| crystal | space group | system | method | remark | result | experimental value |
|---|---|---|---|---|---|---|
| BeCuSn<sub>2</sub>As<sub>4</sub> | I-4, no. 82 | - | DFT (PBEsol) | - | formation energy -0.05 eV atom⁻¹ | - |
| thallium(III) oxychloride | Pmmn, no. 59 | - | DFT (LDA) | - | volume per atom 20.1 Å³ per atom | - |
| Zn6S3Se2Te | R3m | +3% shear strain between [0001] and [1-100] | Stillinger-Weber (force field) | - | total energy per atom referenced to zero strain 1.828 meV per atom; shear stress τ 0.878 GPa | - |
| FeCuC5N6O | I4mm | - | hybrid DFT (HSE06) | - | maximum local spin moment 0.773 μ_B; median photon energy of the optical transitions 9.310 eV | - |
| IrAg<sub>7</sub> | Fm-3m, no. 225 | constrained to the IrPd<sub>7</sub> lattice | hybrid DFT (HSE06) | - | N(E) within ~0.2 eV of E<sub>F</sub> 0.307 states/eV per atom | - |
| TaMo<sub>7</sub> | P4/mmm, no. 123 | -0.8% uniaxial deformation along [110] | DFT (LDA) | doubtful | N(E) within ~0.2 eV of E<sub>F</sub> 0.532 states/eV per atom | - |
| Mn<sub>2</sub>Co<sub>5</sub>Pt | P4mm, no. 99 | - | PBEsol+DMFT | - | largest persistent d-electron local moment in the paramagnet 3.503 μ_B; largest instantaneous d-electron local moment 3.678 μ_B | - |
| Cs<sub>4</sub>Rb<sub>4</sub>ZnHgBi<sub>4</sub> | C2/m, no. 12 | at 0.5 gigapascals | DD-RSH-CAM | - | calculated band gap 1.43 eV | - |
| CaAg<sub>6</sub>Sb<sub>2</sub> | P4/mmm, no. 123 | - | DFT (r2SCAN) | doubtful | Hill-averaged shear modulus G<sub>H</sub> 18.13 GPa; Hill-averaged Young's modulus 49.85 GPa; c<sub>11</sub> 89.64 GPa; c<sub>33</sub> 109.3 GPa; polycrystalline Poisson's ratio ν (Hill average) 0.375; longitudinal acoustic velocity (polycrystalline average) 3.374 km s⁻¹ | - |
| Sn3SeTe2 | C2/c | -2.4% biaxial strain in the (001) plane | DFT (PBEsol) | - | volume per atom 28.9 Å³ per atom | - |
| Sc<sub>3</sub>Ti<sub>5</sub>C<sub>8</sub> | R-3m, no. 166 | - | DFT (r2SCAN) | - | formation energy -0.78 eV atom⁻¹ | - |
| Hf<sub>2</sub>MoCo<sub>6</sub>Al<sub>3</sub> | P4/mmm, no. 123 | +2.4% (001) biaxial strain | MACE-MPA-0 (machine-learned potential) | doubtful: it relaxed to a cell whose proportions differ from the given one's by over 8% | volume per atom 13.4 Å³ per atom | - |
| VSn<sub>4</sub>S<sub>6</sub>Se<sub>4</sub> | P3m1, no. 156 | - | optB88-vdW | - | calculated band gap 0.00 eV | - |
| LaMnSb<sub>2</sub> | P4/nmm, no. 129 | - | DFT (r2SCAN) | - | volume per atom 26.7 Å³ per atom | - |
| C<sub>6</sub>H<sub>4</sub>Br<sub>2</sub>O<sub>2</sub>Se | Pc, no. 7 | - | r2SCAN+D3(BJ) | doubtful | orientationally averaged effective hole mass (harmonic average) 5.093 m0 | - |
| Sc<sub>6</sub>S<sub>2</sub>OSe<sub>6</sub> | Imm2, no. 44 | - | DFT (PBEsol) | doubtful | orientationally averaged effective hole mass (harmonic average) 3.902 m0 | - |
| ordered Sc<sub>4.5</sub>In<sub>1.5</sub>N | P-3m1, no. 164 | - | DFT (r2SCAN) | - | lattice constant a 6.337 Å; unit cell dimension c 7.779 Å; crystallographic density D<sub>x</sub> 4.769 g/cm3; nearest-neighbor distance averaged over all atoms 2.412 Å | - |
| Mg3HfTi2Pd6 | Cmmm | - | MS-PBEl | doubtful: it includes the strain energy of another functional's geometry | formation energy -0.71 eV atom⁻¹ | - |
| Cu<sub>2</sub>Mo<sub>2</sub>O<sub>7</sub> | P-1, no. 2 | - | hybrid DFT (HSE06) | - | volume per atom 13.2 Å³ per atom | - |
| MgVBr<sub>6</sub> | R-3, no. 148 | -1.5% (0001) biaxial strain | DFT (r2SCAN) | - | magnetic moment per atom 0.12 μ_B/atom | - |
| MnAlBSnO<sub>6</sub> | R3, no. 146 | constrained to the HgAlBSnO<sub>6</sub> lattice | DFT (PBEsol) | - | nearest-neighbor distance averaged over all atoms 1.692 Å; average nearest-neighbor distance at the 6-coordinate Mn site 2.414 Å | - |
| W<sub>2</sub>Co<sub>3</sub>Ni<sub>3</sub> | R32, no. 155 | +0.75% (0001) biaxial strain | EAM (force field) | - | volume per atom 12.7 Å³ per atom | - |
| Ti4CuAl | P4/mmm | +1.5% biaxial strain in the (110) plane, other dimensions held | DFT (r2SCAN) | - | calculated band gap 0.00 eV | - |
| Mn<sub>2</sub>FeCoNi<sub>2</sub> | P3m1, no. 156 | - | SOGGA | - | magnetic moment per atom 2.08 μ_B/atom | - |
| MgCu<sub>2</sub>SiSe<sub>4</sub> | Pmn2<sub>1</sub>, no. 31 | -0.5% uniaxial deformation along [010] | hybrid DFT (HSE06) | - | maximum distance from Se to its first-shell neighbors 2.612 Å | - |
| MnPt<sub>7</sub> | Cmmm, no. 65 | +1.5% (001) biaxial strain | DFT (PBEsol) | - | volume per atom 14.9 Å³ per atom | - |
| In<sub>3</sub>Ga<sub>5</sub>P<sub>7</sub>Sb | Pm, no. 6 | - | PET-OMat-S (machine-learned potential) | - | volume per atom 23.9 Å³ per atom | - |
| Pt4CoNi | P4/nmm | - | hybrid DFT (HSE06) | - | magnetic moment per atom 0.75 μ_B/atom | - |
| PtSCl<sub>2</sub> | P-1, no. 2 | +2.4% biaxial strain in (100), no Poisson relaxation | r2SCAN+rVV10 | - | total energy per atom referenced to zero strain 4.264 meV per atom; mean in-plane stress (negative in compression) 1.379 GPa | - |
| ZnTiPt<sub>6</sub> | P4/mmm, no. 123 | - | DFT (r2SCAN) | - | volume per atom 14.9 Å³ per atom | - |
| MgMnGe | P4/nmm | - | DFT (PBEsol) | - | magnetic moment per atom 0.63 μ_B/atom | - |
| cubic antiperovskite Ca3GeO | Pm-3m | - | PET-OMAD-S (machine-learned potential) | - | volume per atom 20.4 Å³ per atom | volume = 21.14 Å³/atom (diffraction) |